DFT results

DFT (PBE) gives B2 Sr1 in P6/mmm a formation energy from the elements of 0.22 eV per atom.
GFN1-xTB (tight binding) gives C1 Ge1 Si2 in P-4m2 (remark: doubtful: the cell and its end members may not have kept one structure) a mixing energy relative to SiC and SiGe in the F-43m structure of 196.3 meV/atom.
DFT (PBEsol) predicts that Al2 In1 N3 in I-4m2 has a theoretical E<sub>g</sub> of 1.72 eV.
DFT (PBEsol) predicts that Pt1 Te1 in P6<sub>3</sub>/mmc (at the lattice parameters of ZrTe) has a nearest-neighbor distance averaged over all atoms of 2.898 angstrom and an average distance from the Pt site to its 6 nearest neighbors of 2.898 angstrom.
DFT-LDA predicts that Be1 O1 in P4<sub>2</sub>/mnm has an E − E<sub>WZ</sub> of 24.54 meV/atom.
MACE-MPA-0 (machine-learned potential) gives C1 N1 Nb1 Ti1 in P4/mmm (remark: without LO-TO splitting) a highest phonon wavenumber at q = 0 (without LO–TO splitting) of 525 1/cm.
In experiments on Mg2Si (Fm-3m), the volume is 21.22 Å³/atom (diffraction). PET-MAD-S 1.6 (machine-learned potential) gives Mg2Si in Fm-3m an atomic volume of 21.1 Å3/atom.
DFT-LDA predicts that Na1 Se2 Tl1 in R-3m has an atomic volume of 24.1 Å3/atom.
PBE+D3 predicts that In in Cmce has an average DOS within approximately ±0.2 eV of the Fermi level of 0.264 states/eV per atom and a mean carrier speed at the Fermi energy of 6.703 10⁵ m/s.
DFT (PBEsol) predicts that Al2 Au1 Cu1 in P3m1 has an atomic volume of 15.1 Å3/atom.
LDA+U predicts that Mg2 O6 Sn1 Ti1 in R3 has a CBM effective mass of 0.59 m₀.
DFT (PBEsol) predicts that rock-salt CsF in Fm-3m (-3% biaxial strain in the (001) plane, other dimensions held) has a CBM effective mass of 0.57 m₀.
DFT (PBEsol) predicts that Be1 Se1 Te1 Zn1 in P3m1 ((0001) in-plane biaxial strain of -1%) has an atomic volume of 21.8 Å3/atom.
DFT (PBEsol) gives F1 H1 K2 in P4/mmm a theoretical E<sub>g</sub> of 3.92 eV.
When PbSe (Fm-3m) is measured, the zone-centre TO phonon is 44 cm⁻¹ (300 K). PET-MAD-S 1.6 (machine-learned potential) gives B1 PbSe (remark: without LO-TO splitting) a highest phonon wavenumber at q = 0 (without LO–TO splitting) of 47 1/cm.
DFT (PBEsol) predicts that HfRuPdSi2 in I-4m2 has an average DOS within approximately ±0.2 eV of the Fermi level of 0.397 states/eV per atom, a Voigt–Reuss–Hill shear modulus of 88.68 GPa, a modulus of elasticity (Hill average) of 231.9 GPa, an elastic stiffness coefficient c<sub>11</sub> of 296.5 GPa, an elastic stiffness coefficient c<sub>12</sub> of 158.1 GPa and an elastic stiffness coefficient c<sub>13</sub> of 136.9 GPa.